{"compound": "hexagonal HfNiAl", "space_group": "P-62m, No. 189", "method": "DFT-r2SCAN", "volume [Å³ per atom]": 15.4}
{"compound": "skutterudite FeAs₃", "method": "DFT-r2SCAN", "shear modulus [GPa]": 78, "Young's modulus [GPa]": 188}
{"compound": "millerite (NiS)", "space_group": "R3m", "system": "no spin", "measured": "NiS (R3m): bulk modulus 111 GPa (single crystal, single-crystal X-ray diffraction to 34.7 GPa)", "method": "DFT-r2SCAN", "bulk modulus [GPa]": 132}
{"compound": "orthorhombic copper indium diselenide (CuInSe₂)", "space_group": "Pna2₁, No. 33", "method": "r2SCAN+rVV10", "mean surface energy of the equilibrium shape [J/m²]": 0.57, "share of the equilibrium shape on its main form of face [%]": 28, "flatness of the equilibrium shape": 1.15, "elongation of the equilibrium shape": 1.19, "sphericity of the equilibrium shape": 0.93, "formation energy of a 5 nm particle [eV per atom]": -0.419}
{"compound": "monoclinic aluminum selenide (Al₂Se₃)", "space_group": "Cc, No. 9", "measured": "volume 24.63 Å³/atom (diffraction)", "method": "r2SCAN+rVV10", "volume [Å³ per atom]": 24.8}
{"compound": "monoclinic ordered Cs₀.₅Rb₀.₅InSbTe", "space_group": "P2₁/c, No. 14", "method": "r2SCAN+rVV10", "energy of formation [eV per atom]": -0.65}
{"compound": "strontium carbide-II", "space_group": "C2/c, No. 15", "method": "DFT-HSE06", "calculated least direct gap [eV]": 3.75, "calculated band gap with spin-orbit coupling [eV]": 3.41}
{"compound": "Sc5Te4Se4", "space_group": "P-1", "system": "(001) surface", "method": "r2SCAN+rVV10", "surface energy [J/m²]": 0.29}
{"compound": "hexagonal Be₃Rh₂I₁₂", "space_group": "P622, No. 177", "method": "DFT-HSE06", "calculated band gap [eV]": 2.34}
{"compound": "monoclinic ZnBeSe₂", "space_group": "Pm, No. 6", "method": "DFT-HSE06", "calculated least direct gap [eV]": 3.15, "calculated band gap with spin-orbit coupling [eV]": 3.08}
{"compound": "orthorhombic CaY₅Al₃", "space_group": "Pnma, No. 62", "method": "DFT-r2SCAN", "bulk modulus [GPa]": 52}
{"compound": "hexagonal AcSc₁₄Te₁₅", "space_group": "P6₃/mcm, No. 193", "method": "r2SCAN+rVV10", "density [g/cm³]": 5.83, "energy above competing phases [meV/atom]": 37, "cohesive energy [eV/atom]": 4.67, "states at Fermi level [per eV per atom]": 0.69}